## ordered CuGa₀.₅Al₁.₅ [No. 115]
r2SCAN meta-GGA results
lattice constant a: 4.067 Å
lattice constant c: 5.679 Å
density: 4.910 g/cm³
mean distance to the nearest neighbour: 2.479 Å

## Ru2NiAl3 [P-3m1], +3% biaxial strain in the (0001) plane
r2SCAN meta-GGA results
lattice constant a: 4.290 Å
lattice constant c: 5.006 Å
density: 7.113 g/cm³
mean distance to the nearest neighbour: 2.493 Å
shortest distance from Ni to its first shell of neighbours: 2.503 Å
longest distance from Ni to its first shell of neighbours: 2.622 Å

## PdP2O6 [Pmna], -1.5% uniaxial strain along [100]
HSE06 hybrid DFT results
lattice constant a: 12.26 Å
lattice constant b: 4.750 Å
lattice constant c: 4.403 Å
density: 3.425 g/cm³
mean distance to the nearest neighbour: 1.568 Å
shortest distance from O to its first shell of neighbours: 1.490 Å
experimental value: PdP2O6 (Pmna): a = 12.472, b = 4.571, c = 4.233 Å (diffraction, on the paper's own axes)

## LaGaSe₂ [No. 31]
DFT (PBEsol) results
lattice constant a: 4.278 Å
lattice constant b: 7.678 Å
lattice constant c: 5.828 Å
density: 6.360 g/cm³
mean distance to the nearest neighbour: 2.721 Å